DFT results

With DFT (PBEsol), we obtain for Ca$_4$Cl$_5$F$_3$ (P-43m) a volume of 20.5 Å³/atom. With DFT (PBEsol), we obtain for Te$_5$Se$_7$ (P1) (+1% (001) biaxial strain) a volume of 27.3 Å³/atom. Calculations on Mn$_6$ZnGaC$_2$ (P4/mmm) with MACE-MPA-0 (machine-learned potential) yield a volume of 11.6 Å³/atom. With DFT-LDA, we obtain for HfMoTiO$_6$ (P3m1) a volume of 9.6 Å³/atom. With r2SCAN meta-GGA, we obtain for ScBN$_2$ (R3m) a volume of 10.0 Å³/atom. With MACE-MPA-0 (machine-learned potential), we obtain for KNbO$_2$S (P4mm) a volume of 19.5 Å³/atom. Calculations on Mo$_6$NiSe$_8$ (R-3) with SevenNet-l3i5 (machine-learned potential) yield a volume of 20.1 Å³/atom. Calculations on ordered HTa$_{0.5}$Nb$_{0.5}$O$_3$ (C2/c) with MACE-MPA-0 (machine-learned potential) yield a volume of 13.2 Å³/atom. Calculations on KGaSe$_2$ (I-42d) with PET-MAD-S 1.6 (machine-learned potential) yield a volume of 28.9 Å³/atom. When LiCrO2 (R-3m) is measured, the volume is 8.76 Å³/atom (diffraction). Calculations on LiCrO$_2$ (C2/m) with DFT (PBEsol) yield a volume of 8.5 Å³/atom. Experimentally, unstrained In2O3 (R-3c) has a volume of 12.61 Å³/atom (diffraction). Calculations on corundum-type In2O3 (R-3c) (+3.6% biaxial strain in the (0001) plane) with DFT (PBE) yield a volume of 13.8 Å³/atom. With r2SCAN meta-GGA, we obtain for KBiHf$_2$O$_6$ (Amm2) (under 15 GPa) a volume of 12.9 Å³/atom. Calculations on CuAu-I-type GaAs$_{0.5}$Sb$_{0.5}$ (under uniaxial strain of +0.5% in the [001] direction) with CHGNet 0.3.0+D3(BJ) (machine-learned potential) yield a volume of 25.2 Å³/atom. With DFT (PBE), we obtain for ZnMn2Te4 (Fd-3m) (+1.6% biaxial strain in the (110) plane) a volume of 27.6 Å³/atom. With PBE+D3(BJ), we obtain for LiBiI$_4$ (C2/m) a volume of 36.2 Å³/atom. Calculations on CaZn$_3$O$_4$ (I-42m) (under uniaxial strain of -0.5% in the [100] direction) with DFT-LDA yield a volume of 12.5 Å³/atom.